Calculated properties

[GGA-PBEsol] Mn3CoFe2 in P2/m (remark: not the ground state; doubtful): atomic volume = 10 Å³ per atom
[DFT-LDA] Sn2Co2Ge in P-3m1, using the Co2Al2Ge cell parameters: DOS near E_F (about ±0.2 eV) = 0.340 states/eV per atom
[PBE0] Ag2NaKC4N4 in P2/m, at 8 gigapascals: theoretical minimum direct energy gap = 4.367 eV
[r²SCAN] InBr2I in P63/mmc: electron effective mass = 0.68 m_e
[r²SCAN] RhPtZnSn in Pmmm: mass per unit volume = 12.87 g cm⁻³, average nearest-neighbor distance ⟨d_NN⟩ = 2.737 angstrom, cell parameter a = 3.642 angstrom, lattice parameter b = 4.087 angstrom, c = 4.177 angstrom, Sn-site bond length averaged over the 12 nearest neighbours = 2.810 angstrom
[BEEF-vdW] bismuth telluride in C2/m: atomic volume = 37 Å³ per atom; vs expt.: Bi2Te3 (R-3m): volume 33.87 Å³/atom (diffraction)
[PET-MAD-S 1.6 (machine-learned potential)] In5GaAs3Bi3 in P3m1: elastic stiffness constant C44 = 19.14 GPa, Poisson's ratio (Voigt–Reuss–Hill average) = 0.300, longitudinal sound velocity v_l (polycrystalline) = 3.319 km s⁻¹, S-wave velocity of the polycrystalline material = 1.774 km s⁻¹, θ_D^el = 185.4 K
[HSE] ZrBaAs2O8 in P-3: mass per unit volume = 4.322 g cm⁻³, average nearest-neighbor distance ⟨d_NN⟩ = 1.819 angstrom, cell parameter a = 5.425 angstrom, Zr-site bond length averaged over the 6 nearest neighbours = 2.066 angstrom